{"formula": "tetragonal Li₃AsO₄", "sg": "I4̄2m", "xc": "AM05", "volume [Å³/atom]": 10.8}
{"formula": "LuAl2Ga2N5", "sg": "R3m", "xc": "r²SCAN", "formation energy [eV/atom]": -1.14}
{"formula": "3R-TaSe₂", "case": "at 4 GPa", "xc": "HSE06+D3(BJ)", "calculated band gap [eV]": 0.00, "measured": "TaSe2 (R3m) at ambient pressure: band gap = 0 eV (a metal, no gap)"}
{"formula": "Li4IrCu", "sg": "I422", "xc": "BEEF-vdW", "density of states within about 0.2 eV of the Fermi level [states/eV per atom]": 0.265, "Drude plasma energy (mean over directions) [eV]": 3.819, "Drude plasma energy (in the basal plane) [eV]": 3.007, "Drude plasma energy (along c) [eV]": 5.066, "resistivity times mean free path, ρλ (mean over directions) [10⁻¹⁶ Ω m²]": 22.29, "resistivity times mean free path, ρλ (in the basal plane) [10⁻¹⁶ Ω m²]": 30.10}